DFT results

rhombohedral In2BaO4 (R-3m, #166) by PET-OMAD-S+D3(BJ) (machine-learned potential) => volume 16.7 Å³ per atom; vs lab value: In2BaO4 (P21/c): volume = 14.68 Å³/atom (diffraction)
YHfNO2 (I212121), at 20 GPa by r²SCAN => calculated smallest valence-to-conduction band gap at the same k-point 3.504 eV
orthorhombic Bi4Ca4Sr3BaS2 (Amm2, #38) by BLYP (remark: doubtful: it includes the strain energy of another functional's geometry) => formation energy per atom -1.35 eV per atom
rhombohedral Zn4MgSe2Te3 (R3m, #160), [11-20] axis strained by +2%, remaining dimensions unchanged by MACE-MPA-0 (machine-learned potential) => elastic strain energy 2.568 meV/atom, uniaxial stress (tension positive) 1.432 GPa